First-principles data

We ran HSE on SiC (Pnnm) and found that its volume is 10.4 Å³ per atom. Experimentally, SiC (R3m) has a volume of 10.35 Å³/atom (diffraction).